{"compound": "alpha-manganese monoarsenide", "method": "optB86b-vdW", "cell volume per atom [Å^3/atom]": 15.4, "experimental value": "MnAs (Pnma): volume 16.73 Å³/atom (diffraction)"}